Hg3(SO4)2(OH)2·H2O (C2/c): calculated and measured properties

Volume
- calculated, r²SCAN+rVV10: 11.15 Å³/atom
- measured: 11.41 Å³/atom (diffraction)